SiGe (P63/mmc) was studied in DFT-PBEsol, where its mean atomic volume equals 17.8 A^3/atom.

NiCuAl2 (P4/mmm) (+1.5% biaxial strain in the (001) plane) was studied in PET-OMAD-S (machine-learned potential), where its lowest zone-center optical phonon frequency (negative if imaginary) equals 150.0 1/cm.

Within PET-OMAD-S (machine-learned potential), SiGe3 (P-4m2) is found to have a lowest zone-center optical phonon frequency (negative if imaginary) of 83.70 1/cm.

ZnSe (P6_3/mmc) was studied in LDA (VWN) (remark: doubtful: it includes the strain energy of another functional's geometry), where its energy relative to zinc blende equals 275.5 meV atom⁻¹.

Within DFT-PBE, YScAlN3 (Imm2) (+1.2% (001) biaxial strain) is found to have a calculated Eg^dir of 1.207 eV.

Within DFT-r2SCAN, Cs3La3Si2Cl4 (Cc) (remark: doubtful) is found to have a me* of 3.37 m0.

Within DFT-r2SCAN, Ag2F3 (R-3c) is found to have a calculated band gap of 0.00 eV.

Within DFT-HSE06, a sheet of WMoS4 (+0.75% biaxial strain in its plane) is found to have an ionization potential (IP) of 6.33 eV.

Within PW91, wurtzite CuCl (P63mc) (+1% biaxial strain in the (0001) plane, other dimensions held) is found to have an energy relative to the unstrained structure of 1.244 meV atom⁻¹ and an average in-plane stress (tensile positive) of 0.958 GPa.

When Al (Fm-3m) at ambient pressure is measured, the volume is 16.41 Å³/atom (diffraction). Al (at a pressure of 4 GPa) was studied in DFT-r2SCAN, where its mean atomic volume equals 15.3 A^3/atom.

In the lab, KF (Fm-3m) at ambient pressure shows a volume of 19.11 Å³/atom (diffraction). carobbiite (KF) (at a pressure of 8 GPa) was studied in MS2, where its mean atomic volume equals 16.1 A^3/atom.

Experimentally, unstrained CsTe2O6 (R-3m) has a volume of 15.51 Å³/atom (110 K, diffraction). Within DFT-PBEsol, CsTe2O6 (R-3m) (+1% (11-20) biaxial strain) is found to have a mean atomic volume of 16.1 A^3/atom.

Within AM05, CdZnSi2O6 (R3) is found to have a calculated band gap of 2.95 eV.

Within PBE0, GeSi2N4 (I-42d) is found to have a calculated band gap of 5.29 eV.

Experiment gives NiAl (B2, Pm-3m) a melting point of 1682 °C (DTA). Within DFT-PBEsol, NiAl (Pnma) is found to have a DOS within ~0.2 eV of EF of 0.368 states/eV per atom and a m.p. of 1276 K.

Within DFT-r2SCAN, Sr4WCr3O12 (P4/mmm) is found to have a net spin moment of 0.11 μ_B/atom.

A nanosheet of YOBr (lattice fixed to that of SbOBr) was studied in DFT-PBEsol, where its average nearest-neighbor distance equals 2.515 Å, its vertical height h between the lowest and highest atoms equals 5.557 Å and its ⟨dNN⟩ (Y site, 4-fold coordination) equals 2.202 Å.

A nanosheet of C (in-plane strain: +4.8%, biaxial) was studied in LCBOP (force field), where its energy relative to the unstrained structure equals 126.3 meV atom⁻¹ and its average in-plane stress (tensile positive) equals 13.96 N/m.

Within DFT-PBEsol, FePtNi (P3m1) (+0.8% (11-20) biaxial strain) is found to have a net spin moment of 1.25 μ_B/atom.

Within DFT-r2SCAN, YSc3Al2N6 (C2) (+1% (001) biaxial strain) is found to have a calculated band gap of 0.92 eV.

Within DFT (LDA), Cs4SnS4 (P-43m) is found to have a compression modulus of 25 GPa.

Ce2RuAlO6 (P4/mmm) (at a pressure of 2.5 GPa) was studied in DFT-PBEsol, where its net spin moment equals 0.12 μ_B/atom.

In experiments on Ti (P63/mmc), the volume is 17.64 Å³/atom (diffraction). alpha-Ti (P6_3/mmc) was studied in EAM (force field), where its mean atomic volume equals 17.9 A^3/atom.

Within DFT-PBE, Chevrel-phase Mo6SnS8 is found to have a formation energy per atom of -0.66 eV per atom.

Within DFT-PBE, SnSi2CGe2 (Imm2) (uniaxial strain ∥ [010]: +2.4%) is found to have a mean atomic volume of 20.1 A^3/atom.

A nanosheet of Cu2SbPSe6 was studied in DFT-PBEsol, where its average nearest-neighbor distance equals 2.400 Å, its vertical height h between the lowest and highest atoms equals 3.475 Å, its lattice parameter a equals 6.241 Å and its ⟨dNN⟩ (Cu site, 6-fold coordination) equals 2.512 Å.

WO3 (Pm-3m) (-0.75% (001) biaxial strain) was studied in BLYP (remark: without LO-TO splitting), where its highest-frequency Γ mode without LO–TO splitting equals 590 1/cm.

Experimentally, unstrained NiO (Fm-3m) has an ordered moment of 2.2 μB (for Ni, 300 K, magnetic X-ray scattering). NiO (Cmce) (lattice fixed to that of SnO) was studied in DFT (LDA), where its DOS within ~0.4 eV of EF equals 1.153 states/eV per atom, its spin polarization around the Fermi energy equals -83.30 % and its largest single-site spin moment (m_max) equals 1.484 μB.

TiCrN2 (P4/mmm) (-2.4% (110) biaxial strain) was studied in MACE-MPA-0 (machine-learned potential), where its mean atomic volume equals 8.6 A^3/atom.

Experimentally, unstrained GeZrO4 (I41/a) has a volume of 10.41 Å³/atom (diffraction). Within SevenNet-l3i5 (machine-learned potential), GeZrO4 (P2_1/m) (uniaxial strain ∥ [010]: -2%) is found to have a mean atomic volume of 11.8 A^3/atom.

Cu3TeS3Cl (R3m) (+0.5% (11-20) biaxial strain) was studied in DFT (LDA), where its me* equals 0.34 m0.

Within PBE+D3(BJ), P4S3Se3 (Cm) (-1.2% (001) biaxial strain) is found to have an energy relative to the unstrained structure of 2.024 meV atom⁻¹ and an average in-plane stress (tensile positive) of -1.159 GPa.